[PET-OMat-S (machine-learned potential)] V7Co (Im-3m) (remark: without LO-TO splitting): highest zone-center phonon frequency = 289 cm⁻¹
[DFT-PBEsol] Ca2NCl (R-3m) (remark: doubtful): hole mass (harmonic mean over directions) = 2.306 m_e
[DFT-r2SCAN] KZn4Bi3 (P4/mmm): theoretical band gap = 0.00 eV
[DFT-r2SCAN] Co3CuN (Pm-3m): bulk modulus = 213 GPa
[MACE-MPA-0 (machine-learned potential)] potarite (PdHg) (P4/mmm), +1.5% shear strain between [100] and [001]: energy relative to the unstrained cell = 0.658 meV/atom, shear stress = 0.779 GPa
[DFT-PBEsol] InGa3AsP3 (Amm2): shear modulus (Hill average) = 43.12 GPa, Young's modulus (Hill average) = 108.5 GPa, Poisson's ratio (Hill average) = 0.258, Vickers hardness (empirical estimate) = 6.510 GPa, longitudinal speed of sound in a polycrystal = 5.339 km/s
[PBEsol+DMFT] Hf3Zr6Ti3Fe2Se4 (P31m): theoretical band gap = 0.00 eV
[MACE-MPA-0 (machine-learned potential)] LaY5IrSe2 (Amm2) (remark: without LO-TO splitting): highest zone-center phonon frequency = 170 cm⁻¹
[TASK] GeClF3 (Cmc2_1), at 3 GPa (remark: doubtful): hole mass (harmonic mean over directions) = 5.073 m_e
[PET-OMat-S (machine-learned potential)] UPb (P4/mmm) (remark: doubtful: it relaxed to a cell whose proportions differ from the given one's by over 8%): volume = 27.3 Å³ per atom [expt.: UPb (I41/amd): volume = 27.57 Å³/atom (diffraction)]
[optPBE-vdW] Y2Fe3Al (R-3m): density of states within about 0.4 eV of the Fermi level = 0.934 states/eV per atom, largest spin moment on one atom = 1.768 μB
[DFT-PBEsol] NbCd3 (Pm-3m): bulk modulus = 112 GPa
[r2SCAN+D3(BJ)] Mo2Re2S5Te3 (P3m1): volume = 20.4 Å³ per atom
[DFT-r2SCAN] Mg4La2AuAg (Amm2): longest distance from Ag to its first shell of neighbours = 3.265 Å
[PET-OMAD-S+D3(BJ) (machine-learned potential)] MgCd3Zn2Te6 (P3m1): volume = 30.8 Å³ per atom
[OFR2] Nb5Al2C2N (R-3m) (remark: doubtful: it includes the strain energy of another functional's geometry): formation energy = -0.73 eV per atom